Formula & Symmetry & System & Functional & Result & observed \\
\hline
ordered InGa0.5Al0.5O3 & Cm, monoclinic & -1% (001) biaxial strain & LAK & hole effective mass (harmonic mean over directions) 2.322 m_e & - \\
ZrMoN2 & P-3m1, trigonal & +3% (11-20) biaxial strain & PBEsol & average volume per atom 11.3 Å3/atom & - \\
SiO2 & Pccn, orthorhombic & - & HSE06@PBE & theoretical band gap 7.49 eV & SiO2 (P3221): optical gap 8.5 eV (the onset of absorption, not the exciton's peak, at 80 K, by optical absorption, on a single crystal) \\
InGa5PAs5 & Cm, monoclinic & -1.5% (010) biaxial strain & PBE & lattice parameter along the a axis 14.95 Å; unit cell dimension b 4.109 Å; c 9.600 Å; volumetric mass density 5.088 g/cm³; average nearest-neighbor distance 2.450 Å; d_min(P–first shell) 2.379 Å & - \\
orthorhombic Ni3Sn2 & - & - & PBEsol & electronic density of states near the Fermi level (within about 0.4 eV) 0.553 states/eV per atom & - \\
Li4Cd2CS2 & P4/mmm, tetragonal & - & LDA & electronic density of states near the Fermi level (within about 0.2 eV) 0.287 states/eV per atom & - \\
sulvanite Cu3VS4 & P-43m, cubic & - & r2SCAN+D3(BJ)-ATM & theoretical direct band gap 1.548 eV & - \\
zincblende CdS & F-43m, cubic & -3% (111) biaxial strain & Stillinger-Weber (force field) & elastic strain energy 20.39 meV atom⁻¹; average in-plane stress (σxx + σyy)/2 (tensile > 0) -4.575 GPa & - \\